Within hybrid DFT (HSE06), tetragonal Na₃SbS₄ [P4̄2₁c] is found to have a volume of 24 Å³ per atom. Experimentally, it has a volume of 23.39 Å³/atom (diffraction).
Within PET-OMat-S (machine-learned potential), Sn6SSe5 [C2/m] is found to have a volume of 27 Å³ per atom.
rhombohedral Y₂Co₃Rh [R3̄m] was studied in DFT (r2SCAN) (remark: not the ground state; doubtful), where its volume equals 16 Å³ per atom.
Within MACE-MPA-0 (machine-learned potential), tetragonal NbVB [I4/mmm] is found to have a volume of 12 Å³ per atom.